Computed values

BaY2ZnSe5 [I4/mcm] by DFT-HSE06 => cell volume per atom 25.3 Å^3/atom
AgAlIn₄Se₈ [P4̄2m] by r2SCAN+SOC => cell volume per atom 28.5 Å^3/atom
Mo₃S₂SeTe₃ [Cm], under an applied pressure of 6 GPa by PET-OMAD-S+D3(BJ) (machine-learned potential) => cell volume per atom 18.5 Å^3/atom
BiBr₆Li₂Na [R3̄] by MS1 => cell volume per atom 29.8 Å^3/atom
Bi₂BrO₄Tm [P4/mmm], biaxial ε_∥ = +1.5%, (001) plane by PBEsol+U => cell volume per atom 17.1 Å^3/atom; vs measured: unstrained Bi2BrO4Tm (P4/mmm): volume 16.95 Å³/atom (diffraction)
cubic perovskite SrFeO3 [Pm-3m], +1.5% uniaxial strain along [001] by r2SCAN+rVV10 => cell volume per atom 11.2 Å^3/atom
Na2MgCl4 [Cmmm] by DFT (LDA) => cell volume per atom 22.1 Å^3/atom
A-type Gd₂O₃, biaxial ε_∥ = -1.2%, (101̄0) plane by DFT-HSE06 => cell volume per atom 14.1 Å^3/atom; vs measured: unstrained Gd2O3 (Ia-3): volume 15.70 Å³/atom (diffraction)
Sr2Sc [R-3m] by AM05 => cell volume per atom 39.5 Å^3/atom
GeOs [P2₁3] by DFT-r2SCAN => cell volume per atom 14.7 Å^3/atom
delafossite CuO₂Y [R3̄m] by DFT-PBEsol => cell volume per atom 15.1 Å^3/atom
zinc-blende Si₀.₅Ge₀.₅ [F4̄3m] by DFT-PBEsol => cell volume per atom 21.2 Å^3/atom
HgZn4SSe4 [R3m], -0.5% biaxial strain in the (10-10) plane by Stillinger-Weber (force field) => cell volume per atom 23.1 Å^3/atom
PtF3 [R-3c] by DFT-PBEsol => cell volume per atom 13.9 Å^3/atom
FeOCl-type BrNZr by HSE06+D3(BJ) => cell volume per atom 20.6 Å^3/atom; vs measured: volume 21.37 Å³/atom (diffraction)
Se₂Te [C2], -1% [010] uniaxial strain by r2SCAN+D3(BJ) => cell volume per atom 28.9 Å^3/atom
TiWCoCu [Pmmm] by DFT (LDA) => cell volume per atom 12.6 Å^3/atom
C₄MoNb₂Ta [Pmmm] by r2SCAN+D3(BJ)-ATM => cell volume per atom 10.9 Å^3/atom
SrMgZn2 [Amm2] by r2SCAN+SOC => cell volume per atom 24.9 Å^3/atom
beta-Cu2HgI4 [I-42m] by SevenNet-l3i5 (machine-learned potential) => cell volume per atom 34.5 Å^3/atom; vs measured: volume 32.45 Å³/atom (diffraction)
ordered Ba₀.₅Ca₀.₅N₂ [C2] by WC => cell volume per atom 15.1 Å^3/atom
AlY [Cmcm] by SCAN+rVV10 => cell volume per atom 24.6 Å^3/atom
AgAu₂Si [R3̄m] by DFT (LDA) => cell volume per atom 16.1 Å^3/atom
NaCaCdP [F-43m] by DFT-PBEsol => cell volume per atom 22.4 Å^3/atom
BeCdS₄Zn₂ [R3m] by MS-PBEl => cell volume per atom 20.0 Å^3/atom
BaO₃Sc [Pm3̄m] by DFT-HSE06 => cell volume per atom 14.5 Å^3/atom
ScAuGe [F-43m] by MS2 => cell volume per atom 20.0 Å^3/atom; vs measured: ScAuGe (P63mc): volume 18.34 Å³/atom (diffraction)
Ba₂Cl₂MgSe₂ [I4/mmm] by r2SCAN+rVV10+SOC => cell volume per atom 30.1 Å^3/atom
AuMg₄Tl [I422] by DFT-HSE06 => cell volume per atom 22.5 Å^3/atom
inverse Heusler Mn₂RuSn by PET-OMat-S (machine-learned potential) => cell volume per atom 15.4 Å^3/atom
IrRhS₆Sr [P312] by DFT-HSE06 => cell volume per atom 19.7 Å^3/atom
AuInSb₂ [P4̄m2] by DFT-HSE06 => cell volume per atom 31.6 Å^3/atom